DFT results

OFR2 gives Sr2RuS4 (space group I4/mmm) a heat of formation of -1.27 eV/atom. PBEsol predicts that HfCuGa2 (space group Cmcm) (2 GPa) has an average DOS within approximately ±0.2 eV of the Fermi level of 0.466 states/eV per atom. LDA (VWN) predicts that copper(I) selenide (space group P-3m1) has an average DOS within approximately ±0.2 eV of the Fermi level of 0.471 states/eV per atom. PBEsol predicts that manganese distannide (space group I4/mcm) (-1.2% (110) biaxial strain) has an average volume per atom of 18.4 Å^3/atom. When unstrained MnSn2 (I4/mcm) is measured, the volume is 20.13 Å³/atom (diffraction).